{"formula": "orthorhombic ordered Li0.5Na0.5TaSe3", "sg": "Amm2", "xc": "DFT (PBEsol)", "volume [Å³/atom]": 32.5}
{"formula": "tetragonal GaRe2Ta", "sg": "P4/mmm", "xc": "PET-OMat-S (machine-learned potential)", "volume [Å³/atom]": 15.6}
{"formula": "KLaRu2O6", "sg": "P4/mmm", "xc": "DFT (PBEsol)", "remark": "doubtful", "volume [Å³/atom]": 11.9}
{"formula": "paratellurite (TeO2)", "xc": "SevenNet-0 (machine-learned potential)", "volume [Å³/atom]": 15.8, "observed": "volume = 14.70 Å³/atom (diffraction)"}
{"formula": "tetragonal Ga2Cr3", "sg": "P4/mbm", "xc": "DFT (PBEsol)", "remark": "not the ground state", "volume [Å³/atom]": 12.8}
{"formula": "CoPtPdCu", "sg": "P4mm", "case": "spins parallel", "xc": "r2SCAN meta-GGA", "volume [Å³/atom]": 13.3}
{"formula": "rhombohedral AlIn4N4As", "sg": "R3m", "case": "-1.2% [0001] uniaxial strain", "xc": "SG4", "volume [Å³/atom]": 16.3}
{"formula": "β1-Ni3Si", "case": "(110)-plane biaxial strain: -2%", "xc": "MS-PBEl", "volume [Å³/atom]": 10.1}
{"formula": "rhombohedral Cu12Si5", "sg": "R32", "xc": "r2SCAN meta-GGA", "volume [Å³/atom]": 12.1}
{"formula": "ScZr2As", "sg": "Cmcm", "xc": "HSE06 hybrid DFT", "volume [Å³/atom]": 20.9}
{"formula": "rhombohedral Rh3Li2NaS6", "sg": "R-3", "case": "-0.8% [0001] uniaxial strain", "xc": "SevenNet-l3i5 (machine-learned potential)", "volume [Å³/atom]": 16.8}
{"formula": "hexagonal Al3Ni2U", "sg": "P6/mmm", "xc": "rMS-RPBEl", "remark": "not the ground state", "volume [Å³/atom]": 15.4}
{"formula": "trigonal CrTa2Ba3O9", "sg": "P-3m1", "case": "+2% [0001] uniaxial strain", "xc": "DFT (PBEsol)", "volume [Å³/atom]": 13.1}
{"formula": "monoclinic IrCoTi8", "sg": "P21/m", "xc": "PET-MAD-S 1.6 (machine-learned potential)", "volume [Å³/atom]": 15.8}
{"formula": "Al5GaP5As", "sg": "Pmm2", "xc": "PET-OMAD-S (machine-learned potential)", "volume [Å³/atom]": 20.8}
{"formula": "YRu2NiGa4", "sg": "R-3m", "xc": "SevenNet-l3i5 (machine-learned potential)", "volume [Å³/atom]": 16.0}